Calculated properties

* AgCdGaTe3 (space group I-42d): HSE06+D3 volume 30.6 Å³/atom
* A15 Zr<sub>3</sub>Au: r2SCAN meta-GGA volume 20.9 Å³/atom [experimental value: volume = 20.64 Å³/atom (diffraction)]
* Ba4HfO6 (space group R-3c): r²SCAN+rVV10 volume 18.0 Å³/atom
* GaIr<sub>3</sub>O<sub>8</sub> (space group No. 71): r2SCAN meta-GGA volume 10.5 Å³/atom
* Pu2Pd2In (space group P4/mbm): r2SCAN meta-GGA volume 22.9 Å³/atom
* Zr<sub>5</sub>Sb<sub>3</sub> (space group No. 193): r2SCAN meta-GGA volume 22.6 Å³/atom
* InHf<sub>6</sub>N<sub>3</sub> (space group No. 11): DFT (PBEsol) volume 15.6 Å³/atom
* Ag<sub>16</sub>Hg<sub>8</sub>CoSn<sub>7</sub>Se<sub>8</sub>S<sub>24</sub> (space group No. 8): r²SCAN+rVV10 volume 24.6 Å³/atom